r2SCAN run on Sr2Fe2O5 [P4/mmm] finished: largest atomic magnetic moment = 3.68 Bohr magnetons, net magnetization = 0.00 T, energy by which FM order is favored over the best competing order = -74.1 meV per magnetic atom; vs experiment: Sr2Fe2O5 (Pnma): ordered moment 4.5 μB (for Fe, 77 K)
PBE run on Fe2MoO6 [I4/mmm] finished: largest atomic magnetic moment = 3.13 Bohr magnetons, net magnetization = 0.00 T, energy by which FM order is favored over the best competing order = -586.6 meV per magnetic atom
r2SCAN run on cubic Ba2PdTeO6 [Fm-3m] finished: largest atomic magnetic moment = 1.20 Bohr magnetons, net magnetization = 0.00 T
r2SCAN+U run on rhombohedral Rb3Ni3PtO8 [R-3c] (remark: the magnetic order is undecided) finished: largest atomic magnetic moment = 1.06 Bohr magnetons, net magnetization = 0.17 T, energy by which FM order is favored over the best competing order = 0.2 meV per magnetic atom
r2SCAN run on monoclinic Cr2NbWO8 [Cm] finished: largest atomic magnetic moment = 2.34 Bohr magnetons, net magnetization = 0.00 T, energy by which FM order is favored over the best competing order = -7 meV per magnetic atom
PBE run on tetragonal perovskite PbVO3 finished: largest atomic magnetic moment = 0.65 Bohr magnetons, net magnetization = 0.00 T, energy by which FM order is favored over the best competing order = -17 meV per magnetic atom
r2SCAN run on tetragonal MnTaN [P4/nmm] finished: largest atomic magnetic moment = 2.92 Bohr magnetons, net magnetization = 0.00 T, magnitude of the spin polarisation P at the Fermi energy = 0.0 %, energy by which FM order is favored over the best competing order = -72 meV per magnetic atom
r2SCAN+U run on Na3Ni4O8 [P1] (remark: the magnetic order is undecided) finished: largest atomic magnetic moment = 0.98 Bohr magnetons, net magnetization = 0.00 T, energy by which FM order is favored over the best competing order = -3 meV per magnetic atom
r2SCAN run on CmHfTa3C5 [P63mc] (remark: the magnetic order is undecided) finished: largest atomic magnetic moment = 6.33 Bohr magnetons, net magnetization = 0.00 T, magnitude of the spin polarisation P at the Fermi energy = 0.0 %, energy by which FM order is favored over the best competing order = -2 meV per magnetic atom
r2SCAN run on PuCoH8 [Fm-3m] finished: largest atomic magnetic moment = 4.95 Bohr magnetons, net magnetization = 0.00 T, magnitude of the spin polarisation P at the Fermi energy = 0.0 %, energy by which FM order is favored over the best competing order = -62.3 meV per magnetic atom
r2SCAN+U run on monoclinic CoCrF6 [P21/c] finished: largest atomic magnetic moment = 3.10 Bohr magnetons, net magnetization = 0.00 T, energy by which FM order is favored over the best competing order = -73 meV per magnetic atom
r2SCAN+U run on hexagonal Na2MnScO3F [P63mc] finished: largest atomic magnetic moment = 3.96 Bohr magnetons, net magnetization = 0.00 T, energy by which FM order is favored over the best competing order = -139 meV per magnetic atom
PBE run on CaFeAlTe4 [P3m1] finished: largest atomic magnetic moment = 3.10 Bohr magnetons, net magnetization = 0.00 T, energy by which FM order is favored over the best competing order = -315 meV per magnetic atom
HSE06 run on orthorhombic KMn4AsSe3 [Amm2] finished: largest atomic magnetic moment = 4.28 Bohr magnetons, net magnetization = 0.00 T, energy by which FM order is favored over the best competing order = -291 meV per magnetic atom
r2SCAN run on tetragonal AgPdF3 [I4/mcm] finished: largest atomic magnetic moment = 1.26 Bohr magnetons, net magnetization = 0.00 T, energy by which FM order is favored over the best competing order = -258 meV per magnetic atom
r2SCAN+U run on rhombohedral potassium monoferrite [R-3m] finished: largest atomic magnetic moment = 4.04 Bohr magnetons, net magnetization = 0.00 T, energy by which FM order is favored over the best competing order = -0.5 meV per magnetic atom; vs experiment: KFeO2 (Pbca): ordered moment 3.91 μB (for Fe)
PBE run on Mn2Ga [P6/mmm] finished: largest atomic magnetic moment = 2.42 Bohr magnetons, net magnetization = 0.00 T, magnitude of the spin polarisation P at the Fermi energy = 0.0 %, energy by which FM order is favored over the best competing order = -151 meV per magnetic atom; vs experiment: Mn2Ga (phase not stated): saturation magnetisation 0.59 T (298 K)
r2SCAN+U+rVV10 run on MnOCl2 [Immm] finished: largest atomic magnetic moment = 2.35 Bohr magnetons, net magnetization = 0.00 T, energy by which FM order is favored over the best competing order = -95 meV per magnetic atom
r2SCAN run on tetragonal LiMn2AgSb2 [P4222] finished: largest atomic magnetic moment = 4.28 Bohr magnetons, net magnetization = 0.00 T, energy by which FM order is favored over the best competing order = -223 meV per magnetic atom
r2SCAN run on tetragonal CoFeS2 [I-42d] finished: largest atomic magnetic moment = 3.17 Bohr magnetons, net magnetization = 0.00 T, energy by which FM order is favored over the best competing order = -209 meV per magnetic atom
r2SCAN+U+rVV10 run on tetragonal K3Mn2Cl7 [I4/mmm] finished: largest atomic magnetic moment = 4.42 Bohr magnetons, net magnetization = 0.00 T, energy by which FM order is favored over the best competing order = -40 meV per magnetic atom
r2SCAN run on hexagonal Fe3Sb2 [P-6m2] finished: largest atomic magnetic moment = 2.83 Bohr magnetons, net magnetization = 1.04 T, magnitude of the spin polarisation P at the Fermi energy = 42 %, energy by which FM order is favored over the best competing order = 21 meV per magnetic atom
r2SCAN run on tetragonal Mn2Rh4PtAlB2 [P4/mbm] finished: largest atomic magnetic moment = 4.05 Bohr magnetons, net magnetization = 0.00 T, magnitude of the spin polarisation P at the Fermi energy = 0.0 %, energy by which FM order is favored over the best competing order = -54.4 meV per magnetic atom
r2SCAN+rVV10 run on trigonal VWSe2Cl2 [P3m1] finished: largest atomic magnetic moment = 2.33 Bohr magnetons, net magnetization = 0.00 T, energy by which FM order is favored over the best competing order = -177 meV per magnetic atom